Within HSE06@PBE, the (001) surface of HfZrO4 (P-421m) (19.3 Å film) is found to have an electron affinity χ of 1.36 eV. The (110) surface of GaP (slab thickness = 9.6 Å) was studied in DFT-r2SCAN, where its surface formation energy equals 0.92 J m⁻². In experiments on it, the surface energy is 0.94 J/m² ((110) face, fracture energy, fracture experiments). Within DFT-PBEsol, a slab model of the (111) surface of Mg3Cd (with a thickness of about 13 Å) is found to have a WF of 3.91 eV. Within DFT-r2SCAN, the (11-20) surface of Al2AsSb (P3m1, no. 156) (slab thickness = 8.4 Å) is found to have a valence band maximum below the vacuum level of 5.39 eV. The point defect V(S)⁰ in spinel Ni3S4 (28 atoms per supercell) was studied in DFT-PBE, where its density of states N(E) averaged over approximately E_F ± 0.4 eV equals 0.536 states/eV per atom. Within PBE+D3, InAlS3 (R-3, no. 148) is found to have an average electron effective mass of 0.12 m_0. Within SevenNet-l3i5 (machine-learned potential), the point defect V(Al)⁰ (site 1 of 3) in GaAl3N4 (P3m1, no. 156) ((0001) biaxial strain ε = +3%, 32-atom cell, relative to the pure elements) is found to have a formation enthalpy of 8.92 eV. Within PBE+D3, Cs4SnPbCl12 (P4/mmm, no. 123) is found to have an average electron effective mass of 0.69 m_0. The (0001) surface of InGaO3 (R-3) (18.8 Å film) was studied in DFT-PBE (remark: doubtful: it includes the strain energy of another functional's geometry), where its surface formation energy equals 1.11 J m⁻². The (001) surface of C49 TiSi2 (Cmcm, no. 63) (slab thickness = 5.3 Å) was studied in DFT-PBEsol, where its density of states N(E) averaged over approximately E_F ± 0.2 eV equals 0.480 states/eV per atom. Within DFT (LDA), the point defect V(Ge)⁰ (site 10 of 13) in Ge13Si (R3m, no. 160) (germanium-rich, 42 atoms/cell) (remark: doubtful: it includes the strain energy of another functional's geometry) is found to have a formation enthalpy of 2.47 eV. Within DFT-PBE, the point defect Sb(Au)⁰ in pyrite-type AuSb2 (24 atoms per supercell) is found to have a density of states N(E) averaged over approximately E_F ± 0.4 eV of 0.391 states/eV per atom. A neutral Fe-on-Co antisite in CoFe (R-3m) (32-atom cell) was studied in DFT-PBEsol, where its density of states N(E) averaged over approximately E_F ± 0.4 eV equals 1.324 states/eV per atom, its spin polarization near E_F equals -30.62 %, its total spin moment per cell equals 64.06 μB and its largest atomic spin magnetic moment equals 2.442 μB. A vanadium atom occupying a tungsten lattice site (site 1 of 2) in SnWO5 (Pm, no. 6) (1/4 substitution) was studied in vdW-DF-cx (remark: doubtful: it includes the strain energy of another functional's geometry), where its ΔE_sub equals 0.88 eV. CaAgZn (C2/m) was studied in optB88-vdW, where its density of states N(E) averaged over approximately E_F ± 0.2 eV equals 0.561 states/eV per atom. The (110) surface of ZrTi3N4 (P4/mmm, no. 123) (slab thickness = 6.5 Å) was studied in MACE-MPA-0 (machine-learned potential), where its surface formation energy equals 1.32 J m⁻². The (11-20) surface of CaFCl (P6_3/mmc, no. 194) (slab thickness = 3.9 Å) was studied in HSE06@PBE, where its valence band maximum below the vacuum level equals 9.20 eV. A sheet of Sb3GaSe4Te2 (Cm) (2 layers) was studied in PBE+D3(BJ) (remark: doubtful), where its valence band maximum below the vacuum level equals 4.36 eV. A neutral Al vacancy (site 3 of 3) in GaAl3O6 (R3) (40-atom cell) was studied in PBE+D3(BJ), where its computed widest band gap in the vicinity of the Fermi level equals 4.595 eV and its computed gap between the highest occupied and lowest unoccupied levels equals 0.000 eV. In experiments on GaAl3O6 (alloy, R-3c), the band gap is 7.88 eV (film, XPS energy-loss onset). The point defect V(O)⁰ in layered α-LiAlO2 (28 atoms per supercell) was studied in DFT-PBEsol, where its average outward relaxation of the first-neighbor shell around the defect equals 0.009 Å and its greatest distance moved by any host atom equals 0.054 Å. Within DFT-PBEsol, the point defect H(i)⁰ in HfTiN2 (P2/m, no. 10) (24-atom supercell, elemental reference states) is found to have a formation enthalpy of 1.80 eV. Co3Cu2 (C2/m, no. 12) was studied in DFT-PBEsol, where its min. internuclear distance equals 2.402 Å. The (11-20) surface of TaPbSe2 (P-6m2, no. 187) (slab thickness = 5.2 Å) was studied in DFT-r2SCAN (remark: doubtful), where its density of states N(E) averaged over approximately E_F ± 0.2 eV equals 0.553 states/eV per atom. The (001) surface of TiO2 (Pnma, no. 62) (slab thickness = 9.0 Å) was studied in DFT-PBEsol, where its nearest-neighbor distance averaged over all atoms equals 1.840 Å, its z_max − z_min of the slab's atomic positions equals 7.782 Å and its min. internuclear distance equals 1.785 Å.